DFT results

| Crystal | Space group | Case | Theory | Remark | Highest phonon wavenumber at q = 0 (without LO–TO splitting) [cm⁻¹] | observed |
|---|---|---|---|---|---|---|
| ScGaN2 | P2/m | -1.2% biaxial strain in the (100) plane | hybrid DFT (HSE06) | without LO-TO splitting | 738 | - |
| zinc silicon nitride (ZnSiN$_{2}$) | R$\bar{3}$m, #166 | +1.6% axial strain in the [0001] direction | DFT (PBEsol) | without LO-TO splitting | 712 | - |
| CdSiF$_{6}$ | R$\bar{3}$, #148 | biaxial ε$_{∥}$ = -2%, (10$\bar{1}$0) plane | DFT (r2SCAN) | without LO-TO splitting | 715 | - |
| scheelite lanthanum orthoniobate | - | +3% axial strain in the [001] direction | DFT (r2SCAN) | without LO-TO splitting | 809 | unstrained LaNbO4 (monoclinic fergusonite, C2/c): highest zone-centre phonon = 803.4 cm⁻¹ (powder, 300 K, Raman spectroscopy) |
| RuPtO4 | Cmmm | -2.4% biaxial strain in the (001) plane | SevenNet-0 (machine-learned potential) | without LO-TO splitting | 725 | - |
| Li$_{2}$TeIBr$_{5}$ | Cm, #8 | -2% axial strain in the [100] direction | rVV10 | without LO-TO splitting | 262 | - |
| Cs2MoOF5 | I4mm | -2.4% biaxial strain in the (001) plane | DFT (r2SCAN) | without LO-TO splitting | 951 | - |
| ordered SnS$_{0.4}$Se$_{0.6}$ | R$\bar{3}$m, #166 | - | DFT (r2SCAN) | without LO-TO splitting | 218 | - |